Calculated properties

Cs2LiScBr6 in Fm-3m, compare: structure by PBEsol → V_0 (PBEsol) 30.67 A^3/atom, PBEsol formation energy -1.778 eV per atom
BaPd4Ge4 in I422, compare: mixture by PBEsol → V_0 (PBEsol) 19.62 A^3/atom, PBEsol formation energy -0.586 eV per atom
YSn in Cmcm, compare: elements by PBEsol → V_0 (PBEsol) 26.58 A^3/atom, PBEsol formation energy -0.836 eV per atom
NiAs-type PtSb in P63/mmc, compare: mixture by PBEsol → V_0 (PBEsol) 20.60 A^3/atom, PBEsol formation energy -0.412 eV per atom [measured: volume = 20.20 Å³/atom (diffraction), formation enthalpy = -105 kJ/mol, or -0.545 eV/atom (298.15 K, direct synthesis calorimetry)]